Cu3Mo2O9 [P-1, no. 2], W(Mo) defect (site 2 of 2), 1 in 4 / HSE06 / calculated largest gap near EF 3.258 eV / calculated E_LUMO − E_HOMO 3.258 eV / highest spin magnetic moment among all atomic sites 0.766 μB
Bi3Sb3S2Te7 [P1, no. 1], Se(Te) defect (site 1 of 7), 1 in 14 / r2SCAN+D3(BJ) / calculated largest gap near EF 0.617 eV / calculated E_LUMO − E_HOMO 0.617 eV
Cs2CdPb [Cmcm, no. 63], K(Cs) defect, 25% K / HSE06 / calculated largest gap near EF 0.519 eV / calculated E_LUMO − E_HOMO 0.519 eV
K₂O₃Ti [#63], rubidium substituting for potassium, 1 of 12 replaced / r²SCAN / calculated largest gap near EF 3.989 eV / calculated E_LUMO − E_HOMO 3.989 eV
Na2LiIrCl6 [R3, no. 146], neutral V(Cl) defect (site 1 of 2), 40-atom cell / HSE06 / calculated largest gap near EF 2.811 eV / calculated E_LUMO − E_HOMO 2.811 eV / total magnetic moment per cell 1 μB / highest spin magnetic moment among all atomic sites 0.711 μB
CuBC4N4 [P-43m, no. 215] / HSE12 / calculated largest gap near EF 5.308 eV / calculated E_LUMO − E_HOMO 5.308 eV
AgHg2InTe4 [I-42m], I substituting for Te, 1 in 16 / HSE06 / calculated largest gap near EF 0.446 eV / calculated E_LUMO − E_HOMO 0.000 eV
Mg2ScBiO6 [R3, no. 146] / LDA / calculated largest gap near EF 2.078 eV / calculated E_LUMO − E_HOMO 2.078 eV
Cs4Au2AsBi [Amm2, no. 38], neutral Li(i) defect, 32-atom cell / TM / calculated largest gap near EF 0.670 eV / calculated E_LUMO − E_HOMO 0.000 eV
CaAl2O4 [P21/m], H substituting for O (site 3 of 4), 6.25% H / DD-RSH-CAM / calculated largest gap near EF 6.223 eV / total magnetic moment per cell 1 μB / highest spin magnetic moment among all atomic sites 0.072 μB
Cu2ZnSiS2Se2 [Fmm2, no. 42] / HSE06 / calculated largest gap near EF 2.018 eV / calculated E_LUMO − E_HOMO 2.018 eV
Ca2LaNbO6 [Pc, no. 7], Se(O) defect (site 6 of 6), 1 in 24 / PBEsol / calculated largest gap near EF 2.873 eV / calculated E_LUMO − E_HOMO 2.873 eV
NiS6F2 [C2/m], Pd substituting for Ni, 1 in 4 / HSE06 (remark: not the ground state; doubtful: the moment doesn't fit the electron count, so bands are partly filled on this k-mesh) / calculated largest gap near EF 0.952 eV / calculated E_LUMO − E_HOMO 0.000 eV / total magnetic moment per cell 5.003 μB / highest spin magnetic moment among all atomic sites 1.709 μB
CBiO3, neutral V(C) defect in a sheet, 40-atom cell / HISS (remark: doubtful) / calculated largest gap near EF 2.114 eV
Mg2Zn3Te5 [I-4m2, no. 119], neutral Zn(Mg) defect, 30-atom cell / HSE06 / calculated largest gap near EF 2.341 eV / calculated E_LUMO − E_HOMO 2.341 eV
Ba2HoTaO6 [I4/m], F substituting for O (6-fold site), 16.7% F / DD-RSH-CAM (remark: doubtful) / calculated largest gap near EF 5.540 eV / total magnetic moment per cell 3.741 μB / highest spin magnetic moment among all atomic sites 3.940 μB
delafossite YCuO2 [R-3m, no. 166], Ta(Y) defect, 1 in 7 / HSE06 (remark: doubtful: the moment doesn't fit the electron count, so bands are partly filled on this k-mesh) / calculated largest gap near EF 2.277 eV / calculated E_LUMO − E_HOMO 0.000 eV / total magnetic moment per cell 1.25 μB / highest spin magnetic moment among all atomic sites 0.803 μB [lab value: undoped YCuO2 (phase not stated): optical gap 3.5 eV]
MgZn3S4 [Cm, no. 8] / r2SCAN+D4 / calculated largest gap near EF 2.990 eV / calculated E_LUMO − E_HOMO 2.990 eV [lab value: Zn0.75Mg0.25S (alloy, P63mc): band gap 3.95 eV (film, 300 K, optical transmission)]
La4Ti3O12 [R-3], P substituting for O (4-fold site), 1 in 24 / DD-PBE0 / calculated largest gap near EF 1.548 eV / calculated E_LUMO − E_HOMO 1.548 eV / total magnetic moment per cell 1 μB / highest spin magnetic moment among all atomic sites 0.532 μB [lab value: undoped La4Ti3O12 (R-3): band gap 3.95 eV (powder, diffuse reflectance onset)]
zinc-blende GaN [F-43m] / HSE06 / calculated largest gap near EF 3.000 eV / calculated E_LUMO − E_HOMO 3.000 eV [lab value: band gap 3.3 eV (zincblende, direct)]
Li2PdBr6 [P-31m], neutral Li-on-Br antisite, 27-atom cell / HISS (remark: doubtful) / calculated largest gap near EF 1.741 eV
Sn3Ge2S5Se5 [P1] / HSE06+D3(BJ) / calculated largest gap near EF 1.043 eV / calculated E_LUMO − E_HOMO 1.043 eV
AgTl2CrCl6 [C2/m, no. 12] / DD-r2SCANH / calculated largest gap near EF 3.264 eV / calculated E_LUMO − E_HOMO 3.264 eV / highest spin magnetic moment among all atomic sites 2.887 μB
SnZnSSe, In(Zn) defect in a sheet, 1 in 9 / PBEsol / calculated largest gap near EF 1.163 eV / calculated E_LUMO − E_HOMO 0.000 eV
palmierite-type Ba3Nb2O8 [R-3m], As substituting for Nb, 1 in 4 / PBEsol / calculated largest gap near EF 4.556 eV / calculated E_LUMO − E_HOMO 4.556 eV
K2HN3C3O3 [Cmcm, no. 63], neutral V(C) defect (site 1 of 2), 24-atom cell / r2SCAN+rVV10 / calculated largest gap near EF 3.728 eV / calculated E_LUMO − E_HOMO 3.728 eV [lab value: undoped K2HN3C3O3 (Cmcm): optical gap 4.94 eV (UV absorption cut-off edge)]
tavorite-type HFeSO5, neutral V(S) defect, 32-atom cell / B1WC (remark: not the ground state) / calculated largest gap near EF 0.729 eV / calculated E_LUMO − E_HOMO 0.373 eV / total magnetic moment per cell 18 μB / highest spin magnetic moment among all atomic sites 4.113 μB
B5N2PAs2 [Cm, no. 8], neutral V(N) defect (site 1 of 2), 30-atom cell / r²SCAN / calculated largest gap near EF 0.355 eV / calculated E_LUMO − E_HOMO 0.166 eV
Hf3ZrS3Se5 [P1, no. 1] / r²SCAN / calculated largest gap near EF 0.768 eV / calculated E_LUMO − E_HOMO 0.768 eV
Ga5AlAs5Sb [Pm], Zn substituting for Al, 1 in 4 / r2SCAN+rVV10 / calculated largest gap near EF 0.713 eV / calculated E_LUMO − E_HOMO 0.000 eV
BaMnCO3F2 [P63/m, no. 176], neutral V(Mn) defect, 48-atom cell / HSE06 (remark: doubtful) / calculated largest gap near EF 1.200 eV
GaAl2P2Sb [I-4m2, no. 119], Zn(Al) defect, 1 in 10 / DD-r2SCANH (remark: doubtful) / calculated largest gap near EF 1.075 eV / total magnetic moment per cell 0.000 μB / highest spin magnetic moment among all atomic sites 0.000 μB